DFT results

At the r²SCAN+rVV10 level, γ-In2S3 [P-3m1] shows a compression modulus of 41 GPa. Measurements on In2S3 (I41/amd) find a bulk modulus of 63 GPa (powder, high-pressure X-ray diffraction).

According to r²SCAN, Li2BeSiO4 [C2221] has a compression modulus of 115 GPa.

At the r²SCAN+rVV10 level, C11H9NO2 [P-1] shows a compression modulus of 14 GPa.

At the r²SCAN+rVV10 level, BiY6Sb2Se3 [C2/m, monoclinic] shows a compression modulus of 73 GPa.